ordered Mg0.75Zn0.25O (space group #123); HSE06; calculated band gap 4.5 eV
θ-triiron carbide, -2% [001] uniaxial strain; RPBE; calculated band gap 0.0 eV; vs observed: unstrained Fe3C (Pnma): band gap 0 eV (a metal, no gap)
CsPbBr2I (space group Pmmm), on the lattice of CsPbCl2I; PBE; calculated band gap 2.3 eV
SbNiO3 (space group #99); PBEsol; calculated band gap 0.0 eV
cubic lead(II) titanate (space group #221); HSE06; calculated band gap 2.7 eV
GaBP2 (space group #156), under biaxial strain of +2% in the (0001) plane, other dimensions fixed; PW91; calculated band gap 0.5 eV
W2TiVS8 (space group Cmm2); r2SCAN; calculated band gap 0.0 eV
3C-germanium carbide, (001) plane strained biaxially by +1%; GFN1-xTB (tight binding); calculated band gap 2.8 eV
germanium(IV) oxide (space group #141); PBE; calculated band gap 2.0 eV; vs observed: GeO2 (amorphous): optical gap 5.63 eV
VHfN2 (space group #123); PBEsol; calculated band gap 0.0 eV
magnesite (MgCO3) (space group R-3c), +3% biaxial strain in the (0001) plane; GW (G0W0 from PBE); calculated band gap 8.3 eV
InSc2YN4 (space group #119); PBEsol; calculated band gap 0.7 eV
zirconium orthogermanate (space group #119), under biaxial strain of +3% in the (110) plane, other dimensions fixed; LDA; calculated band gap 2.8 eV
H4NBr phase IV; GW (G0W0 from LDA); calculated band gap 6.6 eV
TiMg4N4 (space group #215); HSEsol; calculated band gap 3.6 eV
tungsten(IV) sulfide (space group #194), under biaxial strain of +3% in the (0001) plane, other dimensions fixed; PBE+D3(BJ); calculated band gap 0.7 eV; vs observed: unstrained WS2 (P63/mmc): band gap 1.4 eV (bulk, indirect)
ordered Ge1.5Si1.5N4 (space group #9), (001) plane strained biaxially by +3%; HSE06@PBE; calculated band gap 4.0 eV
AlInO3 (space group #194); GW (G0W0 from PBE); calculated band gap 4.1 eV
Sc2GeSiO7 (space group #8), (001) plane strained biaxially by +0.8%; PBEsol; calculated band gap 4.5 eV
In2GeSiO7 (space group Cm), -0.8% biaxial strain in the (100) plane; HSE06@PBE; calculated band gap 4.3 eV
2H-gallium(III) antimonide, [1-100], [11-20] shear strain component = +3.38%; r²SCAN+D3(BJ); calculated band gap 0.3 eV; vs observed: GaSb (P63mc): band gap 0.84 eV (nanostructure, monochromated valence EELS onset)
SnCdS2 (space group #99); HSE03; calculated band gap 0.0 eV
SnSSe (space group #156); HSE06@PBE; calculated band gap 1.0 eV; vs observed: SnSSe (alloy, P-3m1): band gap 1.59 eV (nanostructure, diffuse reflectance)
InBiTe3, 2D sheet; HSE03; calculated band gap 0.0 eV